First-principles data

Experiment gives KCu3Te2 (C2/m) a volume of 23.66 Å³/atom (diffraction).
Q: What does r2SCAN+rVV10 give for KCu3Te2 (potassium copper telluride) [C2/m]?
A: The atomic volume is 22.8 Å3/atom.